Calculated properties

| Crystal | Space group | Method | Remark | Result | expt. |
|---|---|---|---|---|---|
| MgTiO3 | R-3c, #167 | SevenNet-0 (machine-learned potential) | without LO-TO splitting | highest zone-center phonon frequency 748 cm⁻¹ | MgTiO3 (R-3): highest zone-centre phonon = 714 cm⁻¹ (powder, 293 K, Raman spectroscopy) |
| BaNiO3-type BaZrSe3 | - | PET-OMAD-S (machine-learned potential) | - | volume 27 Å³ per atom | - |
| LiI | P63/mmc, #194 | GLLB-SC | doubtful | hole mass (harmonic mean over directions) 0.940 m_e | - |
| RuCoNiSi6 | Imm2, #44 | PET-OMat-S (machine-learned potential) | - | bulk modulus 163 GPa | - |
| V6PN2 | P-31m, #162 | GGA-PBEsol | - | elastic constant C33 320.9 GPa; elastic constant C44 103.8 GPa | - |
| CuPt-ordered In0.5Ga0.5Sb | R3m, #160 | revPBE+D3(BJ) | - | volume 32 Å³ per atom | - |
| PbSi5C6 | P31m, #157 | GGA-PBEsol | - | bulk modulus 198 GPa | - |
| AgFe2F7 | C2/c, #15 | PBE+U | - | lattice constant a 19.70 Å; lattice constant b 5.205 Å; lattice constant c 5.537 Å; β of the conventional cell 94.80 ° | - |